Simulation summary

ordered Ge0.5Si0.5P (P3m1) | PBE+D3(BJ) | computed Eg (direct) 1.135 eV
Pb3Cd2Se5 (C2/m) | DFT (r2SCAN) | computed Eg (direct) 1.473 eV
ordered Sc0.8In0.2N (C2/m), ε_[100] = -2%, uniaxial | DFT (PBEsol) | computed Eg (direct) 1.302 eV
Hf2ZrSiO8 (Cm) | hybrid DFT (HSE06) | computed Eg (direct) 5.415 eV
alpha-aluminum phosphate | DFT (r2SCAN) | computed Eg (direct) 6.631 eV
lead zirconate (Pm-3m), cell parameters taken from PbTiO3 | HSEsol | computed Eg (direct) 3.349 eV
ordered CdS0.5Se0.5 (R3m), +3% biaxial strain parallel to (0001) | mBJ | computed Eg (direct) 2.083 eV
strontium selenide (Fm-3m), cell parameters taken from CaSe | PBE0@PBE | computed Eg (direct) 3.992 eV [experiment: unstrained SrSe (NaCl structure, Fm-3m): smallest direct gap = 4.47 eV (2 K, at X)]
ordered Ga0.75Al0.25N (Pm), ε_[010] = +1.2%, uniaxial | DFT (PBEsol) | computed Eg (direct) 2.339 eV [experiment: Ga0.75Al0.25N (alloy, P63mc): band gap = 3.95 eV (film, 106 nm, 300 K, spectroscopic ellipsometry)]
ScYAl4N6 (Cm) | DFT (PBE) | computed Eg (direct) 2.802 eV
SnZn3Hf4O12 (Im-3) | hybrid DFT (HSE06) | computed Eg (direct) 4.894 eV
SrYZnTaO6 (F-43m) | revPBE | computed Eg (direct) 3.067 eV